* Ruddlesden–Popper antiperovskite Li7O2Br3: DFT-PBEsol computed direct band gap 4.748 eV
* CuIrSnS4 in Imma: DFT (LDA) computed direct band gap 0.680 eV
* Cs2SeI4 in I4/mmm, +1.2% biaxial strain in the (001) plane: SOGGA computed direct band gap 1.591 eV
* BaLa2SnO6 in R3: DFT-HSE06 computed direct band gap 5.052 eV
* Sn2Cl3Br in Cmcm: r2SCANh computed direct band gap 3.636 eV
* Sc3AsS2Se4 in Cm, uniaxially strained by +1.5% along [010]: MS-PBEl computed direct band gap 1.230 eV
* Al5C3N in P63mc, (0001) plane strained biaxially by +2%: r2SCAN+rVV10 computed direct band gap 1.849 eV
* K2AcSbTe4 in P2/m: DSH computed direct band gap 2.116 eV
* AgCuIn2Te4 in I-4, pressurized to 4 GPa: DFT-r2SCAN computed direct band gap 0.661 eV
* BaY2O4 in Cmcm: DFT-HSE06 computed direct band gap 4.459 eV
* Ba2ZrSnO6 in Fm-3m: evGW0@r2SCAN computed direct band gap 6.407 eV; vs experiment: BaZr0.5Sn0.5O3 (alloy, Pm-3m): band gap 4.2 eV (UV-vis diffuse reflectance at room temperature)
* LiNbO3-type ZnGeO3, uniaxially strained by +1% along [11-20]: r2SCAN+D3(BJ) computed direct band gap 2.404 eV
* Ca3SiO in Imma, uniaxially strained by -2.4% along [010]: DFT-r2SCAN (remark: doubtful: the gap is so narrow that the bands may be crossed or inverted) computed direct band gap 0.097 eV; vs experiment: unstrained Ca3SiO (Imma): band gap 0.87 eV (powder, diffuse reflectance)
* Cu3PS4 in Pmn21: r2SCAN+D3(BJ) computed direct band gap 1.528 eV
* InGaAl3P5 in Imm2, (001) plane strained biaxially by +0.5%: DFT-HSE06 computed direct band gap 2.285 eV
* In2SSeTe in P21/m: HSE06+D3(BJ) computed direct band gap 0.559 eV
* AgRhF4 in Cmmm: HSE06+D3(BJ) computed direct band gap 2.997 eV
* WZ GaAs: mBJ computed direct band gap 1.474 eV; vs experiment: GaAs (F-43m): band gap 1.42 eV (300 K)
* In2S2Se in Immm: DFT-HSE06 computed direct band gap 1.430 eV
* Zn2SbN3 in Cmc21, using the Zn2PN3 cell parameters: DFT-HSE06 computed direct band gap 2.233 eV; vs experiment: Zn2SbN3 (alloy, P63mc): band gap 1.55 eV (film, 4.25 K, near-band-edge photoluminescence)
* Hf2SnS4Se2 in P-3m1, +3.6% shear strain between [0001] and [1-100]: r2SCAN+D3(BJ)-ATM computed direct band gap 1.297 eV
* La4Y2O9 in P-3m1: DFT-HSE06 computed direct band gap 5.405 eV
* RbNaMg2As2 in P4mm, using the KNaMg2As2 cell parameters: PBE0 computed direct band gap 2.321 eV
* Pb3Zr2SnO9 in P3m1: DFT-PBEsol computed direct band gap 2.988 eV